According to PBE, MoGeSi in I4mm (uniaxial [110] strain of +4.5%, laterally clamped) has an energy relative to the unstrained cell of 31.49 meV/atom and a uniaxial stress, positive in tension of 14.76 GPa.
According to MEAM (force field), 4H-SiC in P63mc has a volume of 10.4 Å³ per atom. In the lab, SiC (24-layer polytype, R3m) shows a volume of 10.37 Å³/atom (diffraction).
According to HSE06@PBE, PbSnZr₂O₆ in R3m has a calculated band gap of 3.71 eV.
According to PBEsol, rock salt hafnium nitride (remark: without LO-TO splitting) has a highest zone-center phonon frequency of 505 cm⁻¹.